formula & symmetry & system & experiment & theory & remark & result \\
\hline
SnCoFeMn & #216 & - & a = 5.999 Å (powder XRD) & PBEsol & - & avg. NN distance r$_{NN}$ 2.549 Å; cell parameter a 5.888 Å; ⟨d⟩ from the Sn site to its 8 NNs 2.549 Å \\
Mg$_2$RbAsSe & #119 & - & - & r2SCAN+D3(BJ) & - & m$_e$* 0.18 m0 \\
Ba3ZrTi2O9 & Amm2 & +2% biaxial strain in the (001) plane & - & r2SCAN+D3(BJ)-ATM & - & average volume per atom 14 Å^3/atom \\
TlAgS$_2$ & #119 & - & - & PBEsol & - & average volume per atom 21 Å^3/atom \\
HgPdCa$_2$O$_4$ & #123 & - & - & SevenNet-0 (machine-learned potential) & without LO-TO splitting & highest phonon wavenumber at q = 0 (without LO–TO splitting) 778 1/cm \\
Hg$_5$Cd$_5$S$_2$Se$_8$ & #8 & - & - & PET-MAD-S 1.6 (machine-learned potential) & without LO-TO splitting & highest phonon wavenumber at q = 0 (without LO–TO splitting) 260 1/cm \\
Ce2CuS4 & I4/mmm & - & - & PBEsol & doubtful & DOS within ~0.2 eV of E$_F$ 1.840 states/eV per atom \\
CdK$_2$F$_2$Br$_2$ & #123 & - & - & LDA & without LO-TO splitting & highest phonon wavenumber at q = 0 (without LO–TO splitting) 417 1/cm \\
Ti$_2$SiGeN$_4$O$_2$ & #1 & (001) biaxial strain, ε$_∥$ = +1%, ε$_⊥$ = 0 & - & PBE & - & direction-averaged hole mass m$_h$ (harmonic mean) 1.747 m0 \\
Ba3P6N8O6 & P-3 & +3% shear strain between [1-100] and [11-20] & - & PBEsol & - & avg. NN distance r$_{NN}$ 1.728 Å; smallest first-neighbour distance of phosphorus 1.537 Å; maximum first-shell P–neighbour separation r$_{max}$ 1.740 Å \\
PtTiS$_4$ & #12 & - & - & rVV10 & - & E$_{form}$ -0.9 eV per atom \\
Sn$_2$CdMgO$_6$ & #146 & +5.4% [11$\bar{2}$0]/[0001] shear strain & - & HSE06@PBE & - & calculated E$_g$^dir 3.186 eV \\
Sn3Ge3N8 & P-6 & - & - & PBEsol & doubtful: the differences between the cells may be largely numerical noise or rounding & m$_e$* 0.16 m0 \\
Na$_3$SbSeS$_3$ & #160 & -0.75% equibiaxial strain in (0001) & - & PBE+D3 & - & direction-averaged hole mass m$_h$ (harmonic mean) 0.938 m0 \\
SnVS$_2$Se$_2$ & - & 2D sheet & - & PBE & - & DOS within ~0.2 eV of E$_F$ 0.515 states/eV per atom; degree of spin polarisation around E$_F$ 64.41 %; highest spin moment of any atom 0.993 Bohr magnetons \\
HfZr3S8 & P-4m2 & - & - & SevenNet-0 (machine-learned potential) & - & second-order elastic constant C$_{44}$ 7.14 GPa \\